Calculated properties

At the r2SCAN meta-GGA level, Ge$_{2}$C [I4$_{1}$/amd, No. 141] shows an enthalpy of formation of 0.63 eV/atom.
According to r2SCAN meta-GGA, ScZrCN [P4/mmm] has a r2SCAN resistivity of a square wire of width 8 nm at 300 K of 44.1 uOhm cm.
According to r2SCAN+rVV10, YHCl [R-3m, No. 166] has a calculated density of 3.76 g/cc, an energy relative to competing phases of -58 meV atom⁻¹, a cohesive energy E$_{c}$ of 4.36 eV/atom and a density of states at the Fermi level of 0.15 per eV per atom.
At the DFT (PBEsol) level, TiMgNaKO$_{4}$ [I-4, No. 82] shows a mean atomic volume of 14.5 Å^3/atom.
Experimentally, InVO4 (Cmcm) has a highest zone-centre phonon of 918 cm⁻¹ (Raman). At the DFT (PBEsol) level, indium orthovanadate [I4$_{1}$/amd, No. 141] (remark: without LO-TO splitting) shows an ω$_{max}$(Γ) of 908 cm⁻¹.
According to r2SCAN meta-GGA, neodymium digermanate [P2$_{1}$/c, No. 14] has a mean atomic volume of 13.2 Å^3/atom.
According to r2SCAN meta-GGA, YbAu2 [I4/mmm] has a magnetic moment of 0.00 μB/atom.
According to derived from HSE06 and from r2SCAN's bands with HSE06's correction to the gap (with spin-orbit coupling), ScHI$_{2}$ [R3m, No. 160] (temperature: 300, carriers: holes, doping: 19) has a calculated SOC-corrected band gap of 2.69 eV.
At the r2SCAN meta-GGA level, WSrO$_{2}$N [Pmma, No. 51] shows a calculated density of 8.39 g/cc, a cohesive energy E$_{c}$ of 6.25 eV/atom and a density of states at the Fermi level of 0.22 per eV per atom.
According to r2SCAN+D4, LiAlC$_{2}$N$_{4}$ [Pnnm, No. 58] has a mean atomic volume of 9.7 Å^3/atom.
At the r2SCAN meta-GGA level, NpInNa$_{2}$O$_{6}$ [P2$_{1}$/c, No. 14] shows a G of 56 GPa and a tensile modulus of 141 GPa.
At the G0W0 with spin-orbit coupling level, lead(II) pyrovanadate [C2/c, No. 15] shows a calculated band gap of 4.30 eV.